DFT-LDA run on β-Ge₃N₄ (remark: doubtful) finished: ΔE_f = -0.33 eV per atom [observed: Ge3N4 (phase not stated): formation enthalpy = -61.9 kJ/mol (298 K)]
r2SCAN meta-GGA run on AlY₃N₄(112̄0) surface (R3̄m), film 8.3 angstroms in thickness finished: electron affinity (EA) = 2.10 eV
PBE+D3(BJ) run on MoSeTe (P6₃mc) finished: a = 3.380 Å, cell length c = 13.14 Å, ρ = 7.725 g/cm3, average nearest-neighbour interatomic distance = 2.593 Å, average interlayer spacing = 6.571 Å
DFT (PBEsol) run on L12 FeNi3 (Pm-3m), (111) surface, 8.1 Å film finished: workfunction = 5.17 eV
SevenNet-l3i5+D3(BJ) (machine-learned potential) run on GaNbS2Se2 (Pm) finished: ΔE_f = -0.69 eV per atom
SCAN run on Nb₄C₃N (Fmm2), neutral point defect N_C (site 1 of 2), 24-atom supercell, elemental reference states (remark: doubtful: it includes the strain energy of another functional's geometry) finished: defect formation enthalpy ΔH_f = -2.42 eV
HSE06 hybrid DFT run on Hf₄SeS₇, 2D sheet finished: electron affinity (EA) = 4.93 eV
rVV10 run on L10 PtCo(110) surface, film 3.8 angstroms in thickness finished: N(E) within ~0.2 eV of E_F = 1.424 states/eV per atom, spin polarization P close to the Fermi level = -71.10 %, maximum local spin moment = 2.037 Bohr magnetons
MACE-MPA-0 (machine-learned potential) run on AlInAsSb (P3m1), point defect Sn_Sb, on 1 of 9 sublattice sites finished: ΔE_sub = 0.60 eV
DFT (PBEsol) run on GeC₇ (P4̄3m) finished: ρ = 4.597 g/cm3, average nearest-neighbour interatomic distance = 1.644 Å, a = 3.840 Å, average distance from Ge to its 4 nearest neighbors = 1.807 Å, average distance from C to its 4 nearest neighbors = 1.647 Å
MACE-MPA-0 (machine-learned potential) run on Ba₂PCl(112̄0) surface (R3̄m), film 9.1 angstroms in thickness finished: γ_surf = 0.57 J/m²
PET-OMat-S (machine-learned potential) run on SnCuMn₂ (Ama2) finished: ΔE_f = 0.10 eV per atom
HSE06@PBE run on rhombohedral LaAlO3 (R-3c) finished: calculated E_gap = 5.84 eV [observed: band gap = 5.6 eV (single crystal, optical measurement)]
WC run on lonsdaleite (C) finished: shear modulus (VRH average) = 512.5 GPa, Young's modulus (Voigt–Reuss–Hill average) = 1100 GPa, elastic stiffness coefficient c11 = 1166 GPa, elastic stiffness coefficient c12 = 102.4 GPa, elastic stiffness coefficient c13 = 7.04 GPa, elastic stiffness coefficient c33 = 1300 GPa [observed: C (cubic, Fd-3m): shear modulus = 532.23 GPa (298 K, quasi-isotropic); C (diamond, Fd-3m): Young's modulus = 1100 GPa]
PET-OMat-S (machine-learned potential) run on VNb (Pm3̄m) finished: ΔE_f = 0.06 eV per atom
WC run on CdO (Fm-3m), (110) surface, 6.7 Å film (remark: doubtful: it includes the strain energy of another functional's geometry) finished: γ_surf = 1.31 J/m² [observed: CdO (Fm-3m): mean surface energy = 0.5 J/m² (rough surface enthalpy from heat of dissolution of powder, heat of solution calorimetry)]